- calcium zinc oxide CaZn3O4 (Cm, #8): PBE (remark: doubtful: it includes the strain energy of another functional's geometry) formation enthalpy -1.72 eV/atom
- Y2Co8GaAl intermetallic (Cmmm, #65): PET-OMat-S (machine-learned potential) formation enthalpy -0.25 eV/atom
- SiC (P63/mmc): GFN1-xTB (tight binding) atomic volume 9.6 Å3/atom [lab value: SiC (R3m): volume 10.33 Å³/atom (diffraction)]
- TiSiC2 (P3m1, #156), +1.5% biaxial strain in the (0001) plane: PBE+D2 electron band mass 0.29 m_0
- indium gallium nitride InGaN2 (P3m1, #156): mBJ computed E_gap 1.30 eV [lab value: In0.5Ga0.5N (alloy, wurtzite, P63mc): band gap 1.75 eV (film, 295 K, optical absorption)]
- HfTi3Si3Ge (Pm): PET-OMAD-S (machine-learned potential) min. optical phonon freq. at Γ (imag. as negative) 123.2 cm^-1
- Zn3S2Se (Cm, #8), -1.6% uniaxial strain along [100]: PBEsol computed direct gap Eg,dir 1.726 eV
- niobium vanadium oxide Nb3VO8 (C222, #21): BLYP magnetization M 0.05 Bohr magnetons per atom